hybrid DFT (HSE06) gives Nb2GaSn3 (space group Fdd2) a calculated band gap of 0.00 eV.
DD-RSH-CAM+SOC predicts that Y3NbO7 (space group Cmcm) has a calculated band gap of 5.55 eV.
HSE06+D3(BJ) gives C8H24Cl2AgN4O8 (space group P-1) (remark: doubtful: the cells may be in different spin or electronic states, so their differences needn't come from the stated change) a calculated band gap of 0.00 eV.
HSEsol gives CrCoPt6 (space group P4mm) (-1% isotropic strain within the (001) plane) a calculated band gap of 0.00 eV.
hybrid DFT (HSE06) gives double perovskite Ba2MnWO6 (space group Fm-3m) (remark: not the ground state; doubtful: the step to a band edge, which was taken from another method's bands, may not hold here) a calculated band gap of 1.87 eV.
DFT (r2SCAN) predicts that Sr3Cu2O5 (space group Cmmm) has a calculated band gap of 0.00 eV.
hybrid DFT (HSE06) gives V2WSi6 (space group C222) (uniaxial strain ∥ [001]: -1%) a calculated band gap of 0.00 eV.
DFT (r2SCAN) predicts that SrWO4 (space group P2/c) (+3% uniaxial strain along [001]) has a calculated band gap of 3.56 eV.
HISS gives NbCr3Al2C2 (space group P3m1) (-3% (0001) biaxial strain, out-of-plane dimension fixed) a calculated band gap of 0.00 eV.
DFT (PBEsol) gives In5N2Sb3 (space group Imm2) (uniaxial strain ∥ [010]: -0.8%) a calculated band gap of 0.00 eV.
PBEsol+DMFT predicts that HfTa2TiO8 (space group P2/m) has a calculated band gap of 0.00 eV.
hybrid DFT (HSE06) gives Ba3FeSn2O9 (space group P-3m1) (uniaxial strain ∥ [11-20]: +0.8%) a calculated band gap of 0.00 eV.
DFT (PBEsol) gives Be2CdSe3 (space group Cc) a calculated band gap of 2.32 eV.
AM05 gives Sr2ZnO3 (space group P-3m1) (lattice parameters set to Ca2ZnO3 values) a calculated band gap of 3.27 eV.
HSE06+D3 predicts that CaAu2GeS2Se2 (space group C2) (+1.2% isotropic strain within the (100) plane) has a calculated band gap of 1.84 eV.
hybrid DFT (HSE06) gives Sn3Pb2Si3 (space group P3m1) (lattice parameters set to Sn3Ge2Si3 values) a calculated band gap of 0.00 eV.
hybrid DFT (HSE06) gives BaSr3O3 (space group Imm2) a calculated band gap of 0.65 eV.
HSE06+D3(BJ) predicts that NbTe2 (space group P-6m2) has a calculated band gap of 0.00 eV. Measurements on NbTe2 (phase not stated) find a band gap of 0 eV (metallic, no gap).
MN15-L gives Ac2HfN2S2 (space group I4/mmm) (-1.5% uniaxial strain along [001]) a calculated band gap of 1.36 eV.
HSE03 predicts that CeSn (space group I4_1/amd) has a calculated band gap of 0.00 eV.
hybrid DFT (HSE06) predicts that CdZn3O4 (space group R-3m) (+1% isotropic strain within the (0001) plane) has a calculated band gap of 1.85 eV. Experiment gives CdZn3O4 (alloy, P63mc) a band gap of 2.46 eV (film, near-band-edge luminescence).
vdW-DF3-opt1 gives RuBi2 (space group Pnnm) a calculated band gap of 0.00 eV.
PBEsol+SOC predicts that CoAu4Mg3 (space group I4/mmm) has a calculated band gap of 0.00 eV.
PBEsol+DMFT predicts that hexagonal NiSe (space group P6_3/mmc) has a calculated band gap of 0.00 eV.